Calculated properties

crystal & space group & case & theory & remark & result & experiment \\
\hline
cubic ZrCoF₆ & - & - & PBE & - & density 3.263 g/cm³; nearest-neighbor distance averaged over all atoms 2.027 Å; a-axis length 8.131 Å; average distance from the Co site to its 6 nearest neighbors 2.041 Å & a = 8.021 Å (ordered ReO3 type, cubic, 298 K) \\
ZrAl3-type Pd3In & I4/mmm & - & PBEsol & - & V/N 15.6 A^3/atom & - \\
rhombohedral MgHfSb₂ (magnesium hafnium antimonide) & R3̄m & - & AM05 & - & mean density of states in a window of roughly ±0.2 eV centred on E_F 0.322 states/eV per atom; Fermi-surface average of v_F 6.115 10⁵ m/s & - \\
trigonal Na₂TiF₆ (sodium titanium fluoride) & P3̄m1 & - & PBE & - & density 2.880 g/cm³; nearest-neighbor distance averaged over all atoms 2.003 Å; a-axis length 5.524 Å; cell parameter along the c axis 4.534 Å; average distance from the Na site to its 12 nearest neighbors 2.820 Å & Na2TiF6 (hexagonal, P-3m1): density 2.78 g/cm³ \\
monoclinic intermetallic Au₃PdSn₄ & P2/m & - & PET-OMat-S (machine-learned potential) & - & K_0 71 GPa & - \\
TiO2(B) & C2/m & +3% biaxial strain in the (001) plane & GFN1-xTB (tight binding) & - & V/N 11.0 A^3/atom & unstrained TiO2 (P42/mnm): volume 10.38 Å³/atom (diffraction) \\
Ba2YPaO6 & Fm-3m & at 2.5 GPa & HSE06 & - & calculated bandgap energy 5.55 eV & - \\
cubic CsTlBr₃ (cesium thallium bromide) & Fm3̄m & - & r²SCAN & - & density 4.796 g/cm³; nearest-neighbor distance averaged over all atoms 3.075 Å; a-axis length 11.69 Å; average Br-site bond length (first coordination sphere) 2.772 Å & - \\
ζ-Mn₂N & - & uniaxial strain ε = -1.2% along [001] & PET-OMat-S (machine-learned potential) & - & strain energy per atom 0.901 meV/atom; σ_uniaxial (tensile > 0) -2.353 GPa & - \\
tetragonal intermetallic ScAg₂ & I4/mmm & uniaxial strain ε = +1.5% along [110] & WC & - & mean density of states in a window of roughly ±0.2 eV centred on E_F 0.401 states/eV per atom; strain energy per atom 2.372 meV/atom; σ_uniaxial (tensile > 0) 2.614 GPa & - \\
GeSi3 & Fmm2 & -0.5% uniaxial strain along [001] & PBEsol+SOC & doubtful: the gap is so narrow that the bands may be crossed or inverted & calculated E_g (direct) 0.249 eV & - \\
hexagonal Be₂Na₂AsSb & P6̄m2 & - & PBEsol & - & lowest optical phonon frequency at Γ (imaginary shown as negative) 56.62 cm-1 & - \\
Ge3Si & P-4m2 & - & r²SCAN & - & G_H 59.16 GPa; polycrystalline Young's modulus (Hill) 141.6 GPa; second-order elastic constant C11 164.9 GPa; second-order elastic constant C12 20.53 GPa; second-order elastic constant C13 47.80 GPa & - \\
InAl5Sb6 & P3m1 & - & PET-OMAD-S+D3(BJ) (machine-learned potential) & - & ΔH_f -0.02 eV atom⁻¹ & - \\
trigonal Mg₂ZnO₃ (magnesium zinc oxide) & P3m1 & (0001)-plane biaxial strain: -0.8% & LDA & - & relative change in the (0001) interplanar spacing 1.043 % & - \\
tetragonal TiTaNbC₃ (titanium tantalum niobium carbide) & I4mm & uniaxial strain ε = +1% along [110] & r²SCAN & - & V/N 11.0 A^3/atom & - \\
B2 CdAu & Pm3̄m & - & LDA+SOC & - & calculated bandgap energy 0.00 eV & - \\
rhombohedral TaLi₂SbO₆ & R3̄ & - & CHGNet 0.3.0 (machine-learned potential) & - & K_0 124 GPa & - \\
orthorhombic ScB₃P₄ & Amm2 & in the AlB₃P₄ lattice & rVV10 & - & mean density of states in a window of roughly ±0.4 eV centred on E_F 0.198 states/eV per atom & - \\
trigonal MgMnTe₂ (magnesium manganese telluride) & P3m1 & - & LDA & not the ground state & V/N 31.2 A^3/atom & - \\
cubic In₂O (indium oxide) & Pn3̄m & - & PBE & without LO-TO splitting & highest phonon wavenumber at q = 0 (without LO–TO splitting) 262 cm-1 & - \\
rhombohedral Sc₃BiO₆ (scandium bismuth oxide) & R32 & ordering with R3 symmetry, 38% of pairs unlike & PBEsol & doubtful & effective mass of electrons 1.28 mₑ & - \\
Rb5LiS6 & Amm2 & - & SevenNet-0+D3(BJ) (machine-learned potential) & doubtful: it relaxed to a cell whose proportions differ from the given one's by over 8% & ΔH_f -0.99 eV atom⁻¹ & - \\
Nb₄C₃Si MAX phase & - & [0001], [11̄00] shear strain component = +2.4% & PBEsol & - & mean density of states in a window of roughly ±0.4 eV centred on E_F 0.436 states/eV per atom; strain energy per atom 4.592 meV/atom; shear stress 4.950 GPa & - \\